Calculated properties

Within r²SCAN+rVV10, I3NSr3 (C2/m) is found to have an atomic volume of 35 Å^3/atom.
Within r²SCAN+U, Br12Pu7Se (R-3) is found to have an atomic volume of 35 Å^3/atom.
BiLa8Sb5 (I-4) was studied in r²SCAN+rVV10, where its atomic volume equals 33 Å^3/atom.
Within r2SCAN, EuInPt (Pnma) is found to have an atomic volume of 23 Å^3/atom.
CaRuGa4 (Pmma) was studied in r2SCAN, where its atomic volume equals 18 Å^3/atom.
Within r2SCAN, CoRh3Sc4 (Pmmm) is found to have an atomic volume of 16 Å^3/atom.
Within r2SCAN, VRhPdCu (P4mm) is found to have an atomic volume of 13 Å^3/atom.
AuS2SeY4 (P2/m) was studied in r2SCAN, where its atomic volume equals 23 Å^3/atom.
AlCr6Si (Pm-3) was studied in r2SCAN, where its atomic volume equals 12 Å^3/atom.
TmPdSn (P-62m) was studied in r2SCAN, where its atomic volume equals 21 Å^3/atom.
Sb11Sn (P3m1) was studied in r²SCAN+rVV10, where its atomic volume equals 30 Å^3/atom.
Within r2SCAN, GeTiY (I4/mmm) is found to have an atomic volume of 21 Å^3/atom. Experimentally, GeTiY (I4/mmm) has a volume of 20.85 Å³/atom (diffraction).
C3NO2Ti6 (C2/m) was studied in r2SCAN, where its atomic volume equals 10 Å^3/atom.
Within r2SCAN, FeIrMg2P2 (Ibam) is found to have an atomic volume of 15 Å^3/atom.
Within r²SCAN+rVV10, BaCdOSe (P63mc) is found to have an atomic volume of 25 Å^3/atom.
Within r2SCAN, CdScSn (Cmmm) is found to have an atomic volume of 22 Å^3/atom.